First-principles data

| Crystal | Symmetry | Case | Theory | Remark | Result | measured |
|---|---|---|---|---|---|---|
| zinc-blende ZnS | F-43m | Sb substituting for S, 1 in 16 | DFT (PBEsol) | - | lattice constant a 5.402 Å; ⟨dNN⟩ (dopant site, 4-fold coordination) 2.526 Å; relative variation of the volume per atom 2.442 % | - |
| wurtzite ZnO | P63mc | (10-10) surface, 8.5 Å film | optB88-vdW | - | E_vac − E_CBM 4.6 eV | electron affinity = 4.6 eV ((10-10) face) |
| Ti2HfCN2 | I4/mmm | (110) surface, 4.4 Å film | DFT (PBE) | - | WF 2.7 eV | - |
| Al3Cu | Pm-3m | (111) surface, 6.8 Å film | DFT (PBEsol) | doubtful: it includes the strain energy of another functional's geometry | γ_surf 0.9 J/m² | - |
| InBAs2 | P3m1 | (11-20) surface, 3.8 Å film | DFT (PBEsol) | - | ionisation energy 5.2 eV | - |
| HgZnF4 | - | (100) film, about 10 Å thick ({110} on the underlying tetragonal axes) | HSE06@PBE | - | theoretical electronic band gap 3.4 eV | - |
| Ga7InSe8 | P3m1 | - | PBE+D3(BJ) | - | lattice constant a 3.809 Å; unit-cell edge length c 31.99 Å | - |
| Sc2Ba3O6 | I4/mmm | - | DFT (PBEsol) | - | formation energy from the elements -3.1 eV/atom | - |
| copper | Fm-3m | (001) surface, 10.7 Å film | DFT (PBE) | - | WF 4.4 eV | work function = 4.59 eV (fcc, single crystal, (001) face) |
| GaAgBeS3 | P-1 | - | DFT (PBEsol) | - | average electron effective mass 0.24 m0 | - |
| NiZr | - | (010)-oriented film, about 15 Å thick, with Hf for the outermost Zr | DFT (PBE) | - | theoretical electronic band gap 0.0 eV | - |
| Fe3WMo2Ge2 | Pmm2 | - | DFT (PBE) | - | mass density 10.27 g/cm^3; ⟨dNN⟩ 2.617 Å; lattice constant a 3.386 Å; b lattice parameter 4.064 Å; unit-cell edge length c 8.090 Å; mean interatomic distance between molybdenum and its 12 nearest neighbouring atoms 2.726 Å | - |
| AlIn2As3 | P3m1 | (11-20) surface, 4.3 Å film | revPBE | - | ionisation energy 5.2 eV | - |
| MoWS4 | P-6m2 | neutral Mo on the S site (next to 3 Mo), 24-atom cell | rev-vdW-DF2 | - | mean outward relaxation of the nearest neighbours around the defect -0.043 Å; maximum host-atom displacement 0.066 Å | - |
| cadmium metatantalate | C2/m | - | DFT (PBEsol) | - | mass density 7.891 g/cm^3; ⟨dNN⟩ 1.920 Å; lattice constant a 9.981 Å; b lattice parameter 3.791 Å; unit-cell edge length c 7.059 Å; ∠(a, c) of the conventional cell 116.0 ° | - |
| NaLiTa2O6 | R3 | - | HSE06@PBE | - | theoretical max. energy gap near EF 6.446 eV; theoretical energy separation between the highest filled and lowest empty states 6.446 eV | - |
| NbTa3Li4O12 | R3 | - | SevenNet-l3i5+D3(BJ) (machine-learned potential) | - | V/N 11 A^3/atom | - |
| Co3LiO6 | C2/m | - | WC | - | maximum site-projected spin moment 0.539 μ_B | - |
| Al4ScYN6 | Cm | - | DFT (PBE) | - | mean interatomic distance between scandium and its 6 nearest neighbouring atoms 2.191 Å; mean interatomic distance between aluminum and its 6 nearest neighbouring atoms 2.140 Å | - |
| SnSiO4 | C2 | - | DFT (PBE) | doubtful: it includes the strain energy of another functional's geometry | formation energy from the elements -2.0 eV/atom | - |
| C54 titanium disilicide | - | (010) surface, 6.1 Å film | PET-MAD-S 1.6 (machine-learned potential) | - | γ_surf 2.0 J/m² | - |
| trilithium bismuthide | P63/mmc | (0001) surface, 12.7 Å film | hybrid DFT (HSE06) | - | E_vac − E_CBM 2.1 eV | - |
| 4H-stannic sulfide | P63mc | atomically thin sheet, 4 layers | PBE+D3(BJ) | - | ⟨dNN⟩ 2.582 Å; thickness d from the bottommost to the topmost atom 20.50 Å; mean interlayer distance 5.846 Å | - |
| Mn4ZnCaSe8 | F-43m | - | DFT (r2SCAN) | not the ground state | electronic DOS in a window of about ±0.4 eV centered on the Fermi energy 0.395 states/eV per atom; spin polarisation near the Fermi level 99.80 %; maximum site-projected spin moment 3.973 μ_B | - |